Lattice thermal conductivity at 300 K: calculated and measured

moissanite-6H (SiC). Calculations give 356.3 W/(m K) with PET-OMAD-S (machine-learned potential), 358.5 W/(m K) with DFT (PBEsol), 315.2 W/(m K) with PET-OMat-S (machine-learned potential), 414.9 W/(m K) with PET-OMAD-S+D3(BJ) (machine-learned potential) and 356.5 W/(m K) with r2SCAN meta-GGA. In the lab it is 4.9 W/(cm K), or 490 W/(m K) (thermal conductivity, 6H, 293 K, doping 1e17 cm-3) and 5 W/(cm K), or 500 W/(m K) (thermal conductivity, 6H).

ZnFe2O4 (Fd-3m). Calculations give 18.1 W/(m K) with Boltzmann equation in PET-OMat, on a structure that the potential relaxed and DFT didn't, by the Boltzmann equation in a learned potential. Measurements give 6.28 W/(m K) (thermal conductivity, normal spinel, 298 K, approximate value), 0.04 W/(cm K), or 4 W/(m K) (thermal conductivity, ceramic, 300 K, sintered at 1300 C, longitudinal heat flow) and 0.0406 W/(cm K), or 4.06 W/(m K) (thermal conductivity, ceramic, 293 K, sintered at 1300 C).

La2Zr2O7 (Fd-3m). Calculations give 1.97 W/(m K) with Boltzmann equation in PET-MAD, on a structure that the potential relaxed and DFT didn't, by the Boltzmann equation in a learned potential. Measurements give 1.6 W/(m K) (thermal conductivity, pyrochlore, approximate), 1.56 W/(m K) (thermal conductivity, pyrochlore) and 2.14 W/(m K) (thermal conductivity, polycrystal, 95.5% dense, 295 K, laser flash).

corundum-type Ti2O3. Calculations give 20.49 W/(m K) with Boltzmann equation in the hybrid HSE06, by the Boltzmann equation in HSE06. In the lab it is 4.4 W/(m K) (thermal conductivity, corundum type, 298 K, lattice part).

chalcopyrite AgInSe2 (I-42d). Calculations give 0.53 W/(m K) with r²SCAN+rVV10, 0.83 W/(m K) with Boltzmann equation in r²SCAN, 0.474 W/(m K) with PET-MAD-S 1.6+D3(BJ) (machine-learned potential), 1.422 W/(m K) with DFT (PBEsol) and 0.986 W/(m K) with r2SCAN meta-GGA. Experiment gives 3 W/(m K) (thermal conductivity, chalcopyrite, 300 K).

Cr2N (P-31m). Calculations give 28 W/(m K) with r2SCAN meta-GGA. In the lab it is 21.7 W/(m K) (thermal conductivity, 293 K) and 21.71 W/(m K) (thermal conductivity, 298 K).

monoclinic HfO2. Calculations give 12.45 W/(m K) with r2SCAN meta-GGA, 14.15 W/(m K) with PET-OMAD-S+D3(BJ) (machine-learned potential), 9.775 W/(m K) with PET-OMat-S (machine-learned potential), 12.64 W/(m K) with DFT (PBEsol) and 12.13 W/(m K) with Boltzmann equation in the hybrid HSE06, by the Boltzmann equation in HSE06. Experiment gives 1.14 W/(m K) (thermal conductivity, monoclinic) and 1.67 W/(m K) (thermal conductivity, monoclinic, 311 K).

Al2O3 (R-3c). Calculations give 31.1 W/(m K) with Boltzmann equation in PET-MAD, on a structure that the potential relaxed and DFT didn't, by the Boltzmann equation in a learned potential. Measurements give 35 W/(m K) (thermal conductivity, trigonal) and 29 W/(m K) (thermal conductivity, 99% alumina).

ZrO2 (P42/nmc). Calculations give 5.521 W/(m K) with DFT (PBEsol), 3.756 W/(m K) with PET-OMat-S (machine-learned potential), 5.414 W/(m K) with r2SCAN meta-GGA, 5.45 W/(m K) with Boltzmann equation in r²SCAN and 5.007 W/(m K) with PET-OMat-S+D3(BJ) (machine-learned potential). Measurements give 3 W/(m K) (thermal conductivity, tetragonal (Y-TZP), ceramic, yttria-stabilised).

Ca5P3O12F (P63/m). Calculations give 1.37 W/(m K) with Boltzmann equation in PET-MAD, on a structure that the potential relaxed and DFT didn't, by the Boltzmann equation in a learned potential. Experiment gives 2.4 W/(m K) (thermal conductivity, hexagonal, single crystal).

herzenbergite (SnS). Calculations give 1.643 W/(m K) with PET-OMat-S (machine-learned potential), 2.655 W/(m K) with r2SCAN meta-GGA, 2.5 W/(m K) with r²SCAN+rVV10 and 2.47 W/(m K) with Boltzmann equation in r²SCAN+rVV10. In the lab it is 1.23 W/(m K) (thermal conductivity, polycrystal, 295 K, less the electrons' part, laser flash) and 1.918 W/(m K) (thermal conductivity, polycrystal, 99% dense, 323 K, total conductivity from thermal diffusivity).

hexagonal La2O2S. Calculations give 11.41 W/(m K) with DFT (PBEsol), 11 W/(m K) with r2SCAN meta-GGA, 11.03 W/(m K) with Boltzmann equation in PBEsol, 8.479 W/(m K) with PET-OMAD-S+D3(BJ) (machine-learned potential) and 10.66 W/(m K) with Boltzmann equation in r²SCAN. Measurements give 0.05 W/(cm K), or 5 W/(m K) (thermal conductivity, hexagonal, single crystal).